Computed values

KYbBr3 in Pm-3m was studied in r²SCAN, where its electron effective mass equals 0.38 m_e.
Hf$_{2}$ZrMoN$_{2}$ in Amm2, orthorhombic (on the lattice of Hf2TiMoN2) was studied in AM05, where its density of states within about 0.2 eV of the Fermi level equals 0.473 states/eV per atom.
Within OFR2, Zr₂TaMoGe₂ in Pmc2₁ is found to have a density of states within about 0.4 eV of the Fermi level of 0.329 states/eV per atom.
When CdS (hexagonal, P63mc) is measured, the band gap is 2.42 eV. Within HSE, cadmium(II) sulfide in P3m1, trigonal is found to have a computed smallest direct gap of 2.205 eV.
CoNiCl$_{6}$ in R-3m, rhombohedral was studied in rev-vdW-DF2, where its spin polarisation near the Fermi level equals 44.79 %, its largest spin moment on one atom equals 0.773 μB and its energy relative to the P-31m order equals -0.103 meV/atom.
Within WC, SnBi$_{4}$S$_{7}$ in Cm, monoclinic (-4.5% uniaxial strain along [100]) is found to have an electron effective mass of 0.20 m_e.
Within SevenNet-l3i5 (machine-learned potential), CaAgZnSi$_{2}$ in C2, monoclinic is found to have a formation energy of -0.31 eV/atom.
Na$_{2}$ThSb$_{2}$ in P-3m1, trigonal was studied in r2SCAN+SOC, where its volume equals 31.7 Å³/atom.
When C20H8N2S4 (P21/c) is measured, the volume is 11.75 Å³/atom (173 K, diffraction). C20H8N2S4 in P21/c was studied in HSE06+D3, where its volume equals 12.0 Å³/atom.
Measurements on Ti (P63/mmc) find a shear modulus of 42 GPa (293 K), a Poisson's ratio of 0.32 (polycrystal, 295 K) and a longitudinal speed of sound of 6.1 km/s (isotropic). Measurements on Ti (hcp, P63/mmc) find a Young's modulus of 120 GPa. titanium in Fm-3m, cubic was studied in rev-vdW-DF2, where its density of states within about 0.2 eV of the Fermi level equals 1.694 states/eV per atom, its mean Fermi velocity equals 3.519 10⁵ m/s, its shear modulus (Hill average) equals 34.16 GPa, its Young's modulus (Hill average) equals 92.90 GPa, its Poisson's ratio (Hill average) equals 0.360 and its longitudinal speed of sound in a polycrystal equals 5.782 km/s.
AlYAu$_{2}$ in Fm-3m, cubic was studied in OFR2, where its volume equals 19.2 Å³/atom.
Within HSE, CdZn$_{2}$SeTe$_{2}$ in P3m1, trigonal (+1.5% uniaxial strain along [11-20]) is found to have a volume of 29.2 Å³/atom.
Within MACE-MPA-0 (machine-learned potential), NbW2CN2 in Amm2 (-1% uniaxial strain along [100]) is found to have a volume of 10.2 Å³/atom.
In experiments on C5H12Cl2N4OZn (P-1), the volume is 11.14 Å³/atom (100 K, diffraction). Within r2SCAN+D3(BJ), C$_{5}$H$_{12}$Cl$_{2}$N$_{4}$OZn in P-1, triclinic is found to have a volume of 10.3 Å³/atom.
Mn$_{6}$CN$_{2}$ in P-31m, trigonal (at 15 GPa) was studied in r²SCAN, where its density of states within about 0.2 eV of the Fermi level equals 0.467 states/eV per atom, its spin polarisation near the Fermi level equals 12.13 % and its largest spin moment on one atom equals 2.323 μB.
MgZnSnO$_{4}$ in Cm, monoclinic was studied in r²SCAN (remark: doubtful: two programs disagree under PBEsol), where its mean distance from the Sn site to its 6 nearest neighbours equals 2.087 Å.
Within v2-sregTM, Sc$_{3}$O in P6$_{3}$22, hexagonal (+1.5% biaxial strain in the (0001) plane) is found to have a computed band gap of 0.00 eV.
Within PET-OMat-S (machine-learned potential), MnPd7 in R-3m is found to have a shear modulus (Hill average) of 46.03 GPa, a Young's modulus (Hill average) of 124.8 GPa, a Poisson's ratio (Hill average) of 0.356, a longitudinal speed of sound in a polycrystal of 4.345 km/s, a transverse speed of sound in a polycrystal of 2.054 km/s and an elastic Debye temperature of 277.7 K.
In$_{5}$BN$_{5}$P in Cm, monoclinic was studied in SevenNet-0 (machine-learned potential), where its formation energy equals 0.16 eV/atom.
V2ReS6 in Cm (-1.5% uniaxial strain along [010]) was studied in LDA, where its density of states within about 0.2 eV of the Fermi level equals 0.431 states/eV per atom.
PuIr2Si2 in P4/nmm (+2.25% uniaxial strain along [110]) was studied in MS-PBEl (remark: not the ground state), where its magnetic moment equals 0.99 μB/atom.
Within SCAN, Ru$_{3}$PtAl$_{4}$ in R-3m, rhombohedral is found to have a density of states within about 0.2 eV of the Fermi level of 0.306 states/eV per atom.
Experiment gives TiAl3 (tI8, I4/mmm) a shear modulus of 93 GPa (polycrystal, average of single-crystal constants). Experiment gives TiAl3 (I4/mmm) a Young's modulus of 215 GPa. Within GGA-PBEsol, L12 titanium trialuminide is found to have a density of states within about 0.2 eV of the Fermi level of 0.600 states/eV per atom, a mean Fermi velocity of 5.049 10⁵ m/s, a shear modulus (Hill average) of 74.62 GPa, a Young's modulus (Hill average) of 183.2 GPa, an elastic constant C11 of 196.4 GPa and an elastic constant C12 of 69.81 GPa.
Ti$_{2}$Au$_{2}$C in R-3m, rhombohedral was studied in HSE, where its formation energy equals -0.63 eV/atom.
Hf2Zr2Pt3Au in P1 was studied in HSE (remark: doubtful: it includes the strain energy of another functional's geometry), where its formation energy equals -0.88 eV/atom.
Within r²SCAN, Zr$_{3}$PdNiCuAl$_{3}$ in P-6, hexagonal (-0.75% biaxial strain in the (11-20) plane) is found to have a volume of 16.5 Å³/atom.
BaPbMo$_{2}$O$_{8}$ in I-4, tetragonal was studied in MACE-MPA-0 (machine-learned potential), where its elastic constant C11 equals -4.72 GPa, its elastic constant C12 equals 145.2 GPa, its elastic constant C13 equals 46.50 GPa, its elastic constant C33 equals 94.98 GPa and its elastic constant C44 equals 21.43 GPa.
Within r2SCAN-L, Ti$_{5}$WCo$_{4}$ in P4/mmm, tetragonal (at 10 GPa) is found to have a computed band gap of 0.00 eV.
A sheet of NbWTe4 was studied in GGA-PBEsol, where its formation energy equals -0.24 eV/atom.
Within PBEsol+U, Na$_{4}$ZnP$_{2}$ in R-3m, rhombohedral (on the lattice of Na4ZnAs2) is found to have a computed smallest direct gap of 0.749 eV.
CsCuAs in C2/m was studied in r2SCAN+D3(BJ), where its formation energy equals -0.34 eV/atom.
When KCuGaF6 (P21/c) is measured, the volume is 13.52 Å³/atom (diffraction). KCuGaF$_{6}$ in C2, monoclinic was studied in PBEsol+U, where its volume equals 14.9 Å³/atom.